Computed values

Q: What does AM05 give for InGaNAs [R3m, #160]?
A: The density of states within about 0.2 eV of the Fermi energy is 0.299 states/eV per atom.

Task: estimate the PBEsol result for RhPt [R-3m, #166] (-3% biaxial strain in the (10-10) plane).
Answer: calculated band gap 0.00 eV

Task: estimate the PBE result for Li2InAlS4 [I-4].
Answer: mean atomic volume 21.8 Å3/atom

Q: What does PBEsol give for CuPt-ordered InGaP₂ (+1.5% biaxial strain in the (0001) plane)?
A: The calculated E_g (direct) is 0.391 eV.
When unstrained InGaP2 (R3m) is measured, the band gap is 1.8 eV (spontaneously ordered sample, approximate value).

Task: estimate the PET-OMAD-S (machine-learned potential) result for Cd2HgTe3 [I-4m2] (-2.4% biaxial strain in the (001) plane).
Answer: mean atomic volume 33.9 Å3/atom

Q: What does SCAN give for Cs₂ZrF₄Br₂ [P4/mmm, #123] (+2% uniaxial strain along [001]) (remark: doubtful)?
A: The density of states at the Fermi level is 0.424 states/eV per atom.

Q: What does PBE give for TaNbO₅ [I4mm, #107] (at 6 GPa)?
A: The volumetric change is -4.074 %.

Task: estimate the PBEsol result for Ni₂AsI [R3m, #160].
Answer: E_form 0.07 eV/atom

Q: What does PBE give for SiMo₄Ge₇ [Pm, #6] (+0.5% biaxial strain in the (001) plane)?
A: The density of states within about 0.4 eV of the Fermi energy is 0.149 states/eV per atom, the E_strained − E_unstrained is 0.795 meV per atom and the half-trace of the in-plane stress tensor (compression negative) is 1.634 GPa.

Q: What does EAM (force field) give for TiTaCo6 [P4/mmm] (-2% uniaxial strain along [100])?
A: The E_strained − E_unstrained is 1.595 meV per atom and the applied uniaxial stress (σ > 0 for tension) is -1.986 GPa.

Q: What does PBE give for Ta₂ZnSn [Pmmm, #47] (+0.8% biaxial strain in the (001) plane)?
A: The mean atomic volume is 18.4 Å3/atom.

Task: estimate the r2SCAN result for BaSrZrTiO₆ [F-43m, #216].
Answer: mean atomic volume 13.4 Å3/atom

Task: estimate the PBEsol result for Al₄GaN₅ [R-3m, #166].
Answer: hole effective mass m_h* harmonically averaged over directions 0.939 m_0

Q: What does PET-OMat-S (machine-learned potential) give for TiNb2N3 [C2/m]?
A: The E_form is -1.22 eV/atom.

Q: What does rev-vdW-DF2 give for GeBi₂Sb₂Te₇ [P-3m1, #164] (-3% uniaxial strain along [11-20])?
A: The a-axis lattice constant is 4.335 Å, the unit-cell edge length c is 24.07 Å, the density is 7.030 g/cm³, the mean nearest-neighbor separation is 3.040 Å, the shortest center-to-vertex distance in the Te coordination polyhedron is 2.988 Å and the maximum distance from Te to its first-shell neighbors is 3.248 Å.

Q: What does LAK give for A15 V3Ir [Pm-3n]?
A: The mean atomic volume is 13.8 Å3/atom.
Experiment gives V3Ir (Pm-3n) a volume of 13.70 Å³/atom (diffraction).

Q: What does PBEsol give for TaPtSe₄ [P2/m, #10] (on the lattice of TiPtSe4)?
A: The density of states within about 0.2 eV of the Fermi energy is 0.581 states/eV per atom.

Task: estimate the PBEsol result for SrTi2HfO6 [R32].
Answer: magnetic moment 0.11 μB/atom

Q: What does LDA give for Mg4VN4 [P-43m] (-2.4% biaxial strain in the (001) plane)?
A: The magnetic moment is 0.11 μB/atom.

Q: What does PBEsol give for Si₂GeO₆ [C222, #21] (+1.2% biaxial strain in the (100) plane)?
A: The mean atomic volume is 15.0 Å3/atom.

Q: What does PBEsol give for TaWCN [R3m, #160]?
A: The mean atomic volume is 10.6 Å3/atom.

Q: What does MACE-MPA-0 (machine-learned potential) give for SrSm [R-3m, #166] (remark: without LO-TO splitting)?
A: The highest phonon wavenumber at q = 0 (without LO–TO splitting) is 85 cm⁻¹.

Q: What does LDA+SOC give for TiNb [Cmmm, #65]?
A: The density of states at the Fermi level is 1.754 states/eV per atom and the mean Fermi velocity ⟨v_F⟩ is 3.499 10⁵ m/s.

Q: What does PBE give for matlockite-type PbFBr?
A: The hole effective mass m_h* harmonically averaged over directions is 1.283 m_0.

Q: What does PBE give for Ni₆GaAl [P4/mmm, #123] (at 3 GPa)?
A: The magnetic moment is 0.19 μB/atom.

Task: estimate the LDA result for Rb3CsCl3I [Pm-3m].
Answer: hole effective mass m_h* harmonically averaged over directions 1.053 m_0

Task: estimate the r2SCAN result for ZrTi₇N₄ [Amm2, #38] (-1% uniaxial strain along [001]).
Answer: density of states within about 0.4 eV of the Fermi energy 0.471 states/eV per atom, E_strained − E_unstrained 1.461 meV per atom and applied uniaxial stress (σ > 0 for tension) -3.796 GPa

Q: What does r2SCAN give for Mg₅Se₄Te [I-4m2, #119]?
A: The mean atomic volume is 27.6 Å3/atom.

Q: What does PBEsol0 give for Sc₂Cd₃SnO₈ [Cm, #8]?
A: The calculated band gap is 3.01 eV.

Task: estimate the r2SCAN result for a sheet of PtSeTe (+1% biaxial strain in its plane).
Answer: density of states within about 0.2 eV of the Fermi energy 0.264 states/eV per atom

Task: estimate the PBE result for B₂NAs [P-4m2, #115].
Answer: mean atomic volume 9.7 Å3/atom

Task: estimate the r²SCAN+rVV10 result for TiVI₆ [P-31m, #162] (+1% uniaxial strain along [0001], other dimensions held).
Answer: magnetic moment 0.38 μB/atom